compound & space group & case & lab value & functional & result \\
\hline
lanthanum nickel oxide LaNiO$_3$ & R-3c, No. 167 & -1.2% strain applied along the [1-100] axis & unstrained LaNiO3 (R-3c): band gap = 0 eV (a metal, no gap) & DFT-LDA & computed band gap 0.00 eV \\
palladium nickel germanide PdNi$_3$Ge$_2$ & P4mm, No. 99 & - & - & DFT (PBEsol) & density of states within about 0.2 eV of the Fermi energy 0.210 states/eV per atom \\
ZnGa$_2$GeO$_6$ & P-6m2, No. 187 & - & - & rev-vdW-DF2 & E$_{form}$ -1.64 eV/atom \\
BiSeBr & P63mc & - & - & r2SCAN+D4 & average volume per atom 32.0 Å³/atom \\